First-principles data

PET-OMat-S (machine-learned potential) run on PbSn2SSe2 (space group P-3m1), -2.4% biaxial strain in the (11-20) plane (remark: without LO-TO splitting) finished: top optical phonon = 196 cm⁻¹
DFT-PBE run on GaAlNP (space group P3m1), +1.6% biaxial strain in the (0001) plane (remark: without LO-TO splitting) finished: top optical phonon = 678 cm⁻¹
TPSS run on trigonal Se (space group P3_121) (remark: without LO-TO splitting) finished: top optical phonon = 221 cm⁻¹ [lab value: highest zone-centre phonon = 237 cm⁻¹ (trigonal, A1 mode, Raman scattering)]
GFN1-xTB (tight binding) run on anatase (TiO2), -3% biaxial strain in the (100) plane (remark: without LO-TO splitting) finished: top optical phonon = 591 cm⁻¹ [lab value: unstrained TiO2 (anatase, I41/amd): highest zone-centre phonon = 639 cm⁻¹ (powder, Raman)]
MACE-MPA-0 (machine-learned potential) run on MgAl3 (space group Cmmm), -1.5% biaxial strain in the (001) plane (remark: without LO-TO splitting) finished: top optical phonon = 307 cm⁻¹
PBE+D3(BJ) run on MoAsBr (space group R3m) (remark: without LO-TO splitting) finished: top optical phonon = 308 cm⁻¹
SevenNet-l3i5 (machine-learned potential) run on Co2Ni2SiGe3 (space group Pm) (remark: without LO-TO splitting) finished: top optical phonon = 372 cm⁻¹
PBEsol+D3(BJ) run on fluorite CdF2 (space group Fm-3m) (remark: without LO-TO splitting) finished: top optical phonon = 315 cm⁻¹ [lab value: highest zone-centre phonon = 315 cm⁻¹ (300 K, Raman scattering)]